Calculated properties

| crystal | symmetry | system | method | remark | volume [Å³/atom] | lab value |
|---|---|---|---|---|---|---|
| chalcopyrite AgAlSe$_{2}$ | - | - | SevenNet-l3i5 (machine-learned potential) | - | 25.4 | volume 23.83 Å³/atom (diffraction) |
| VFe2Al | Fm-3m | +1% biaxial strain in the (001) plane | PET-OMat-S (machine-learned potential) | - | 11.7 | - |
| rhombohedral scandium tungsten oxide (Sc$_{6}$WO$_{12}$) | R$\bar{3}$ | (0001)-plane biaxial strain: -1.2% | DFT-PBEsol | - | 11.1 | unstrained Sc6WO12 (R-3): volume 11.64 Å³/atom (diffraction) |
| orthorhombic ordered Ba$_{0.75}$Sr$_{0.25}$O | Cmmm | - | DFT-PBEsol | - | 19.7 | - |
| rhombohedral lanthanum vanadium nickel oxide (La$_{2}$VNiO$_{6}$) | R$\bar{3}$ | - | DFT-r2SCAN | not the ground state | 11.8 | - |
| monoclinic ordered TlBr$_{0.8}$I$_{0.2}$ | C2/m | (001)-plane biaxial strain: +1.5% | DFT-PBEsol | - | 36.6 | - |
| tetragonal WRuCu intermetallic | I4mm | - | DFT-PBEsol | - | 13.6 | - |
| rhombohedral Hf$_{2}$V$_{3}$Co intermetallic | R$\bar{3}$m | pressure: 15 GPa | MACE-MPA-0 (machine-learned potential) | - | 14.3 | - |